| crystal | symmetry | expt. | theory | remark | result |
|---|---|---|---|---|---|
| Ga₂Li₃O₆Tl | Pmc2₁ | - | r2SCAN+rVV10 | - | ρ 5.60 g/cm^3; E_hull (compound itself excluded from the hull) 42 meV atom⁻¹; cohesive energy Ec 4.43 eV per atom |
| Al₁₄Ba₄TeZr₄ | P3̄m1 | - | r2SCAN | - | shear modulus 21 GPa; E-modulus 51 GPa |
| Ga₄Mg₉Ni₆O₂₁ | P1̄ | - | HSE06 | the magnetic order is undecided | maximum magnetic moment on an individual atom 1.68 μB; magnetization 0.12 T; energy gain of the FM state over the most stable alternative spin configuration -21 meV per magnetic atom |
| magnesia | P6₃/mmc | MgO (Fm-3m): band gap 7.8 eV | DD-RSH-CAM | - | calculated Eg 8.2 eV |